Pb$_{3}$S$_{2}$Se (11$\bar{2}$0) surface (P$\bar{3}$m1, no. 164), 8.4 Å thick film by DFT-HSE06 → conduction band minimum below the vacuum level 3.15 eV
delafossite CuInO2 (R-3m), (11-20) surface, 6.6 Å film by revPBE → conduction band minimum below the vacuum level 3.98 eV
HfZrO4 (P21/c), (001) surface, 5.4 Å film by DFT (LDA) → conduction band minimum below the vacuum level 3.65 eV
α-germanium selenide (Pnma, no. 62), free-standing 2D crystal, 2L by HSE03 → conduction band minimum below the vacuum level 3.44 eV [experiment: GeSe (Pnma): electron affinity = 4.27 eV (ionisation energy less the band gap)]
H$_{4}$SnN$_{2}$F$_{2}$ (C2/m, no. 12), free-standing 2D crystal, 2L by rev-vdW-DF2 → conduction band minimum below the vacuum level 2.93 eV
ZnSiBi2 (R3m), (11-20) surface, 4.5 Å film by DFT-PBE → conduction band minimum below the vacuum level 4.14 eV
chalcopyrite zinc germanium arsenide (110) surface (I$\bar{4}$2d, no. 122), 8.1 Å thick film by DFT-PBE → conduction band minimum below the vacuum level 4.51 eV [experiment: ZnGeAs2 (chalcopyrite, I-42d): electron affinity = 4.2 eV]
wurtzite cadmium oxide (11$\bar{2}$0) surface (P6$_{3}$mc, no. 186), 5.5 Å thick film by DFT-PBEsol → conduction band minimum below the vacuum level 4.96 eV